formula	space group	theory	remark	result	measured
CsSmZnTe3	Cmcm	r²SCAN	4f moments left out	net moment 0.00 μB per atom	-
α-PtO2	P63mc	HSE06+D3	-	calculated band gap 3.18 eV	PtO2 (P-3m1): band gap = 1.8 eV (nanostructure, quoted from Jin et al.)
ordered In0.75Al0.25Sb	P-43m	HSE06	-	calculated band gap 0.84 eV	-
Tl2Cu2SnS4	Ibam	the study of doping limits (r2SCAN+rVV10, against HSE06's band edges)	-	p-type doping limit above the valence-band top 0.22 eV	-